* TaWCo6 intermetallic (P-6m2): PBEsol density of states within about 0.2 eV of the Fermi level 0.941 states/eV per atom, shear modulus (Hill average) 148.9 GPa, Young's modulus (Hill average) 382.3 GPa, elastic constant C11 502.4 GPa, elastic constant C12 204.9 GPa, elastic constant C13 171.3 GPa
* AgCu2In intermetallic (P-6m2): PBE density of states within about 0.2 eV of the Fermi level 0.343 states/eV per atom
* rock-salt TiN (Fm-3m), at 1.5 GPa: PBEsol density of states within about 0.2 eV of the Fermi level 0.401 states/eV per atom, mean Fermi velocity 7.345 10⁵ m/s, Drude plasma energy (mean over directions) 7.947 eV, resistivity times mean free path, ρλ (mean over directions) 5.942 10⁻¹⁶ Ω m² [measured: TiN (Fm-3m) at ambient pressure: plasma energy 7 eV]
* TiWMoNi (F-43m): rSCAN density of states within about 0.2 eV of the Fermi level 1.213 states/eV per atom, mean Fermi velocity 2.816 10⁵ m/s
* TaNi3 intermetallic (I4/mmm), on the lattice of TaGa3: vdW-DF2 density of states within about 0.2 eV of the Fermi level 0.527 states/eV per atom, mean Fermi velocity 3.618 10⁵ m/s, largest spin moment on one atom 0.000 μB
* B19 IrMo: LDA density of states within about 0.2 eV of the Fermi level 0.660 states/eV per atom, mean Fermi velocity 5.842 10⁵ m/s
* 3R-calcium disilicide (R-3m), at 2 GPa: r2SCAN density of states within about 0.2 eV of the Fermi level 0.191 states/eV per atom, mean Fermi velocity 4.003 10⁵ m/s
* CaTl intermetallic (Pm-3m), on the lattice of CaHg: PBEsol density of states within about 0.2 eV of the Fermi level 0.438 states/eV per atom
* RuPtAgGa intermetallic (F-43m): PBE density of states within about 0.2 eV of the Fermi level 0.920 states/eV per atom, mean Fermi velocity 3.403 10⁵ m/s
* indium zinc antimonide InZnSb (P4/nmm), on the lattice of NaZnSb: PBEsol density of states within about 0.2 eV of the Fermi level 0.374 states/eV per atom, Drude plasma energy (mean over directions) 6.023 eV, Drude plasma energy (in the basal plane) 6.217 eV, Drude plasma energy (along c) 5.615 eV, resistivity times mean free path, ρλ (mean over directions) 13.32 10⁻¹⁶ Ω m², resistivity times mean free path, ρλ (in the basal plane) 12.55 10⁻¹⁶ Ω m²
* NaCl-type hafnium carbide, +3% shear strain between [001] and [110]: PW91 density of states within about 0.2 eV of the Fermi level 0.143 states/eV per atom
* CSi5 (I-4m2): PBEsol (remark: doubtful) density of states within about 0.2 eV of the Fermi level 0.067 states/eV per atom
* A7 antimony: PBEsol (remark: doubtful) density of states within about 0.2 eV of the Fermi level 0.082 states/eV per atom, Drude plasma energy (mean over directions) 2.505 eV, Drude plasma energy (in the basal plane) 2.728 eV, resistivity times mean free path, ρλ (in the basal plane) 62.94 10⁻¹⁶ Ω m²
* L11 NiCu (R-3m): LDA density of states within about 0.2 eV of the Fermi level 0.800 states/eV per atom, mean Fermi velocity 3.688 10⁵ m/s
* LaIn3 intermetallic (Pm-3m): r2SCAN (remark: doubtful) density of states within about 0.2 eV of the Fermi level 0.549 states/eV per atom, mean Fermi velocity 4.813 10⁵ m/s
* WNb (Pm-3m): PBEsol density of states within about 0.2 eV of the Fermi level 0.578 states/eV per atom, Drude plasma energy (mean over directions) 8.360 eV, resistivity times mean free path, ρλ (mean over directions) 6.648 10⁻¹⁶ Ω m²
* rock-salt zirconium nitride (Fm-3m), -1.5% biaxial strain in the (001) plane: PBE density of states within about 0.2 eV of the Fermi level 0.329 states/eV per atom, mean Fermi velocity 10.16 10⁵ m/s, Drude plasma energy (mean over directions) 8.889 eV, Drude plasma energy (in the basal plane) 8.962 eV, Drude plasma energy (along c) 8.743 eV, resistivity times mean free path, ρλ (mean over directions) 6.563 10⁻¹⁶ Ω m² [measured: ZrN (Fm-3m): plasma energy 8.08 eV (film, Drude-Lorentz fit to a published dielectric function), plasma energy 7.35 eV (film, 295 K, Drude-Lorentz fit to published optical spectra)]
* Ti2CSn MAX phase: WC density of states within about 0.2 eV of the Fermi level 0.455 states/eV per atom
* AlB2-type niobium diboride (P6/mmm), at 6 GPa: PBEsol density of states within about 0.2 eV of the Fermi level 0.327 states/eV per atom, mean Fermi velocity 8.457 10⁵ m/s, shear modulus (Hill average) 232.9 GPa, Young's modulus (Hill average) 564.6 GPa, elastic constant C11 657.6 GPa, elastic constant C12 137.0 GPa [measured: NbB2 (P6/mmm) at ambient pressure: Young's modulus 637 GPa (298 K)]
* fcc aluminum, +0.5% uniaxial strain along [110]: revPBE density of states within about 0.2 eV of the Fermi level 0.386 states/eV per atom, mean Fermi velocity 14.93 10⁵ m/s, Drude plasma energy (mean over directions) 12.42 eV, resistivity times mean free path, ρλ (mean over directions) 5.043 10⁻¹⁶ Ω m², energy relative to the unstrained cell 0.253 meV/atom, uniaxial stress, positive in tension 0.747 GPa [measured: unstrained Al (Fm-3m): plasma energy 15 eV, product of resistivity and mean free path 7.6 10⁻¹⁶ Ω m² (single crystal, by Fuchs' model, residual resistivity against thickness)]
* TiGeSi (Fdd2): SCAN density of states within about 0.2 eV of the Fermi level 0.345 states/eV per atom
* nickel antimonide (P6_3/mmc), on the lattice of NiAs: r2SCAN density of states within about 0.2 eV of the Fermi level 0.271 states/eV per atom, mean Fermi velocity 10.17 10⁵ m/s, largest spin moment on one atom 0.000 μB
* hcp Mg (P63/mmc): PBE density of states within about 0.2 eV of the Fermi level 0.422 states/eV per atom, shear modulus (Hill average) 20.68 GPa, Young's modulus (Hill average) 51.64 GPa, elastic constant C11 57.03 GPa, elastic constant C12 18.82 GPa, elastic constant C13 21.93 GPa [measured: shear modulus 17.3 GPa (hcp, polycrystal), Young's modulus 45 GPa (soft), C11 59.7 GPa (hexagonal, single crystal, 293 K, ultrasonic), C12 25.7 GPa (single crystal), C13 21.4 GPa (single crystal, 298 K, adiabatic, ultrasonic pulse)]
* Hf2NbCN2 (P3m1): LDA density of states within about 0.2 eV of the Fermi level 0.292 states/eV per atom
* ordered Hf0.5Zr0.5C (P-6m2): LDA density of states within about 0.2 eV of the Fermi level 0.097 states/eV per atom
* tetragonal chromium monoboride: PBE density of states within about 0.2 eV of the Fermi level 0.547 states/eV per atom
* MgCu2-type Ni2Y: revPBE (remark: doubtful) density of states within about 0.2 eV of the Fermi level 0.565 states/eV per atom
* hafnium titanium tungsten carbide HfTiWC2 (R3m): PBEsol density of states within about 0.2 eV of the Fermi level 0.330 states/eV per atom
* TiRhAl2 intermetallic (P4/mmm), on the lattice of TiAgAl2: r2SCAN density of states within about 0.2 eV of the Fermi level 0.795 states/eV per atom, mean Fermi velocity 3.470 10⁵ m/s, Drude plasma energy (mean over directions) 4.412 eV, Drude plasma energy (in the basal plane) 4.770 eV, Drude plasma energy (along c) 3.589 eV, resistivity times mean free path, ρλ (mean over directions) 11.08 10⁻¹⁶ Ω m²
* Ru2Ir intermetallic (P-3m1): PW91 density of states within about 0.2 eV of the Fermi level 0.957 states/eV per atom, mean Fermi velocity 5.698 10⁵ m/s
* B2 RuGa (Pm-3m), at 6 GPa: PBEsol density of states within about 0.2 eV of the Fermi level 0.855 states/eV per atom, mean Fermi velocity 4.957 10⁵ m/s, Drude plasma energy (mean over directions) 7.676 eV, resistivity times mean free path, ρλ (mean over directions) 5.631 10⁻¹⁶ Ω m²
* hafnium diboride (P6/mmm), on the lattice of AlB2: PBEsol density of states within about 0.2 eV of the Fermi level 0.088 states/eV per atom, Drude plasma energy (mean over directions) 5.022 eV, Drude plasma energy (in the basal plane) 5.132 eV, Drude plasma energy (along c) 4.795 eV, resistivity times mean free path, ρλ (mean over directions) 20.70 10⁻¹⁶ Ω m², resistivity times mean free path, ρλ (in the basal plane) 19.70 10⁻¹⁶ Ω m²